DFT results

1. InNbO$_{4}$ (indium niobate) (space group P2/c, #13), external pressure of 2 GPa: CHGNet 0.3.0 (machine-learned potential) mean atomic volume 12.5 Å³ per atom; vs experiment: InNbO4 (P2/c) at ambient pressure: volume = 11.96 Å³/atom (diffraction)
2. NaSrInF$_{6}$ (space group P312, #149), external pressure of 7.5 GPa: MACE-MPA-0 (machine-learned potential) mean atomic volume 14.7 Å³ per atom